How well do first-principles methods describe Sr2GeN2 (P42/mbc)?

### Volume
| source | value | notes |
|---|---|---|
| r²SCAN | 18.65 Å³/atom | calculated |
| lab | 18.74 Å³/atom | diffraction |